Computed values

Calculations on a (1 1 0)-oriented surface of tetragonal Sr-Mg-Y compound SrMg2Y (P4/mmm) (11.1-Å-thick slab) with r²SCAN yield an average distance from each atom to its closest neighbor of 3.309 Å, an extent of the slab's atomic coordinates along the surface normal of 9.108 Å and a shortest nearest-neighbor distance of 3.152 Å. With r²SCAN-L, we obtain for HfNb3WC5 (R3m) a density of electronic states g(E) within roughly 0.4 eV on either side of the Fermi level of 0.335 states/eV per atom. With r²SCAN+rVV10, we obtain for a Co(Cu) center (site 2 of 3) in orthorhombic calcium copper aluminum germanide Ca2Cu4AlGe3 (C222) (substituted fraction x = 1/12) (remark: doubtful: it includes the strain energy of another functional's geometry) a substitution energy E_sub of 0.10 eV. With HSE06+D3(BJ), we obtain for a Sb(Mo) center (next to 3 S and 3 Se) in hexagonal NbMo3S4Se4 (P-6m2) (16.7% Sb doping) a density of electronic states g(E) within roughly 0.4 eV on either side of the Fermi level of 0.209 states/eV per atom. With HSE06, we obtain for L21 Co2FeAl a density of electronic states g(E) within roughly 0.4 eV on either side of the Fermi level of 0.488 states/eV per atom, a spin polarization near the Fermi level of -43.57 % and a maximum site-projected spin moment of 3.171 Bohr magnetons. As measured, CoFe0.5Al0.5 (Pm-3m) has an ordered moment of 2.68 μB (film, 10 nm, for Fe, 300 K, XMCD sum rules). With GGA-PBEsol, we obtain for tetragonal chromium boride Cr3B2 (P4/mbm) a volume of 8.7 Å³ per atom. With HSEsol, we obtain for a (1 1 0)-oriented surface of tetragonal Mg-Rh-Ni compound Mg4RhNi (P4/mmm) (11.0-Å-thick slab) an electron work function of 4.01 eV. With r²SCAN, we obtain for a (1 0 1)-oriented surface of tetragonal Ca-Y-Pt compound CaY4Pt5 (P4/mmm) (13.5-Å-thick slab) a computed energy gap of 0.00 eV. With SevenNet-0 (machine-learned potential), we obtain for orthorhombic Hf2ZrCoNi2Al3 (Amm2) a volume of 15.7 Å³ per atom. Calculations on Co5Pd3 (R3m) with r²SCAN yield a net magnetic moment μ of 1.31 μB/atom. With HSE06, we obtain for a (1 0 1)-oriented surface of tetragonal silver tantalate (6.4-Å-thick slab) a computed energy gap of 3.65 eV. Calculations on LaFe2PN (Cmcm) with r²SCAN yield a density of electronic states g(E) within roughly 0.4 eV on either side of the Fermi level of 0.762 states/eV per atom, a Hill-averaged shear modulus GH of 95.12 GPa, an E_VRH of 242.9 GPa, an isotropic Poisson ratio (VRH) of 0.277, a polycrystalline P-wave velocity of 6.485 km s⁻¹ and a vt (polycrystal) of 3.602 km s⁻¹.